| formula | space group | case | method | remark | result | experiment |
|---|---|---|---|---|---|---|
| (001) RuGa2 surface | Fddd | 10.8 Å thick | LDA | - | electron work function 4.47 eV | - |
| (010) ordered GeSe0.5Te0.5 surface | Cm | 6.1 Å thick | r²SCAN | - | theoretical bandgap energy 0.93 eV | - |
| (100) CdZn2Te3 surface | Cmc21 | 19.7 Å thick | r²SCAN | - | surface energy γ 0.26 J m⁻² | - |
| SrY4Se5 | C2/m | (110) surface, 7.7 Å film | r²SCAN+SOC | - | electron work function 3.30 eV | - |
| Mg2RuCoSb2 | C2/c | neutral Ru-on-Sb antisite, 24-atom cell, from the pure elements | r²SCAN | doubtful: it includes the strain energy of another functional's geometry | ΔE_f 2.35 eV | - |
| ordered GaTe0.5Se0.5 | Pnma | atomically thin sheet, layer count 1 | HISS+SOC | - | theoretical bandgap energy 2.52 eV | GaTe0.5Se0.5 (alloy, monoclinic, C2/m): band gap 1.8 eV (nanostructure, photoluminescence) |
| (110) MgScNi surface | P4/mmm | 4.5 Å thick | HSEsol | doubtful: it includes the strain energy of another functional's geometry | surface energy γ 1.25 J m⁻² | - |
| Mg14CuAl | P-6m2 | neutral native Al interstitial, 48-atom cell, chemical potentials of the pure elements | AM05 | doubtful: it includes the strain energy of another functional's geometry | ΔE_f 0.40 eV | - |
| In4Te2SeS | R3m | As substituting for Te (site 1 of 2), 1 in 8 | HSE06+D3(BJ) | - | theoretical max. energy gap near E_F 0.771 eV; theoretical E_gap (HOMO-LUMO) 0.000 eV | - |
| Fe4Co4Ni5 | I4/m | - | MEAM (force field) | - | Hill shear modulus 77.74 GPa; Hill Young's modulus E_H 205.4 GPa; elastic modulus C11 273.5 GPa; elastic modulus C12 150.9 GPa; elastic modulus C13 153.0 GPa; elastic modulus C33 262.9 GPa | - |
| Na3Ca3AlP4 | P63mc | Sb substitutional on P (4-fold site), substituted fraction x = 1/16 | RS-DDH | - | theoretical max. energy gap near E_F 1.904 eV; theoretical E_gap (HOMO-LUMO) 1.904 eV | - |
| (110) Fe3Pd5 surface | P4/mmm | 5.7 Å thick | HSE | doubtful: it includes the strain energy of another functional's geometry | surface energy γ 1.50 J m⁻² | - |